{"compound": "full-Heusler VRu2Ge", "method": "vdW-DF-cx", "V/N [Å^3/atom]": 13.2}
{"compound": "CuF", "space_group": "F-43m", "method": "r2SCAN", "E_form [eV per atom]": -0.93}
{"compound": "rock-salt thorium mononitride", "space_group": "#225", "experimental value": "a = 5.16 Å", "method": "BEEF-vdW", "unit-cell edge length a [angstrom]": 5.186}
{"compound": "YAB (YAl3(BO3)4)", "space_group": "R32", "experimental value": "C11 = 404.7 GPa (295 K, ultrasonic pulse-echo), C12 = 211.4 GPa (295 K, ultrasonic pulse-echo), C13 = 97.5 GPa (295 K, ultrasonic pulse-echo)", "method": "PBE", "G (polycrystalline average) [GPa]": 83.6, "Young's modulus of a randomly oriented polycrystal [GPa]": 218, "isotropic Poisson's ratio": 0.304, "single-crystal elastic constant C11 [GPa]": 381, "single-crystal elastic constant C12 [GPa]": 190, "single-crystal elastic constant C13 [GPa]": 87.3}
{"compound": "CePt", "space_group": "Cmcm", "experimental value": "a = 3.884, b = 10.845, c = 4.516 Å (diffraction, on the paper's own axes)", "method": "HSE06", "unit-cell edge length a [angstrom]": 3.929, "b-axis lattice constant [angstrom]": 10.949, "lattice constant c [angstrom]": 4.571}
{"compound": "Nd2Ti2O7", "space_group": "P21", "method": "B3LYP", "remark": "of the electrons alone, at long wavelengths", "n": 2.15, "double refraction": 0.0939}
{"compound": "monoclinic Li2ZrO3", "space_group": "C2/c", "method": "MACE-MPA-0 (a learned potential that was trained on PBE), at its own relaxed structure and not DFT's", "V/N [Å^3/atom]": 10.5}
{"compound": "cubic strontium fluoride", "experimental value": "highest zone-centre phonon = 383 cm⁻¹ (fluorite, 300 K)", "method": "rVV10", "remark": "without LO-TO splitting", "ω_max(Γ) [cm-1]": 286}
{"compound": "CrB-type yttrium monosilicide", "method": "MS2", "V/N [Å^3/atom]": 21.5}
{"compound": "monoclinic lithium trihydrogen selenite", "space_group": "#7", "system": "at the r²SCAN equilibrium geometry", "experimental value": "optical gap = 4.9 eV (single crystal, 293 K, optical absorption edge)", "method": "QSGW with the vertex", "calculated E_gap [eV]": 8.03}
{"compound": "Cr2O3", "space_group": "R-3c", "experimental value": "shear modulus = 123.2 GPa (eskolaite, single crystal, 298 K, isotropic average), Young's modulus = 283 GPa (bulk oxide), Poisson's ratio = 0.276 (α-Al2O3 type (trigonal), single crystal, 293 K, Hill average, ultrasonic pulse), C11 = 374 GPa (eskolaite, 298 K), C12 = 148 GPa (single crystal), C13 = 175 GPa (single crystal)", "method": "LDA", "G (polycrystalline average) [GPa]": 87.1, "Young's modulus of a randomly oriented polycrystal [GPa]": 232, "isotropic Poisson's ratio": 0.330, "single-crystal elastic constant C11 [GPa]": 281, "single-crystal elastic constant C12 [GPa]": 153, "single-crystal elastic constant C13 [GPa]": 217}
{"compound": "rock-salt rubidium fluoride", "space_group": "#225", "experimental value": "shear modulus = 12.84 GPa (NaCl structure, polycrystal, 298 K, Voigt-Reuss-Hill average of single-crystal constants, from single-crystal elastic constants), Young's modulus = 33.35 GPa (NaCl structure, polycrystal, 298 K, Voigt-Reuss-Hill average of single-crystal constants, from single-crystal elastic constants), Poisson's ratio = 0.299 (rock salt, 295 K, Hill average of single-crystal constants, ultrasonic pulse), C11 = 55.2 GPa (NaCl type, single crystal, 298 K), C12 = 14 GPa (295 K)", "method": "r2SCAN", "G (polycrystalline average) [GPa]": 14.1, "Young's modulus of a randomly oriented polycrystal [GPa]": 36.7, "isotropic Poisson's ratio": 0.298, "single-crystal elastic constant C11 [GPa]": 64.8, "single-crystal elastic constant C12 [GPa]": 13.0, "single-crystal elastic constant C13 [GPa]": 13.0}
{"compound": "zinc-blende aluminum arsenide", "experimental value": "band gap = 2.16 eV (298 K)", "method": "rVV10", "calculated E_gap [eV]": 1.51}
{"compound": "fluorite-type strontium chloride", "space_group": "#225", "experimental value": "electronic permittivity = 2.86 (single crystal, 300 K, from classical oscillator fit to measured reflectivity, far-infrared reflectivity)", "method": "r2SCANh", "ε_inf": 2.70}
{"compound": "orthorhombic CdCs2Ge3S8", "space_group": "#19", "experimental value": "band gap = 3.38 eV (orthorhombic)", "method": "r2SCAN", "calculated E_gap [eV]": 2.77}
{"compound": "γ-silicon nitride", "space_group": "#227", "experimental value": "Si3N4 (P63/m): volume = 10.42 Å³/atom (diffraction)", "method": "HSE06", "V/N [Å^3/atom]": 8.2}
{"compound": "ceria (cerium dioxide)", "space_group": "#225", "experimental value": "a = 5.4 Å (fluorite, powder, X-ray diffraction)", "method": "r2SCAN+D4", "unit-cell edge length a [angstrom]": 5.426}
{"compound": "orthorhombic Cs2Sb", "space_group": "#62", "experimental value": "volume = 46.27 Å³/atom (diffraction)", "method": "PBEsol", "remark": "it relaxed far from the starting structure", "V/N [Å^3/atom]": 46.9}
{"compound": "2-MnP4", "space_group": "P-1", "experimental value": "volume = 14.61 Å³/atom (diffraction)", "method": "AM05", "V/N [Å^3/atom]": 14.1}
{"compound": "rock-salt YbSe", "space_group": "Fm-3m", "method": "PBE0", "calculated minimum direct band gap [eV]": 2.21}
{"compound": "C14 Mn2Sc", "method": "r2SCAN", "V/N [Å^3/atom]": 17.3}
{"compound": "rhombohedral rhenium(III) chloride", "space_group": "#166", "experimental value": "a = 10.33, c = 20.36 Å (diffraction)", "method": "optB86b-vdW", "unit-cell edge length a [angstrom]": 10.228, "lattice constant c [angstrom]": 20.247}
{"compound": "chalcopyrite lithium indium telluride", "experimental value": "band gap = 1.5 eV (tetragonal, direct)", "method": "SCAN", "calculated E_gap [eV]": 1.77}
{"compound": "rock-salt TmAs", "space_group": "Fm-3m", "experimental value": "a = 5.711 Å (diffraction)", "method": "revPBE+D3", "unit-cell edge length a [angstrom]": 5.648}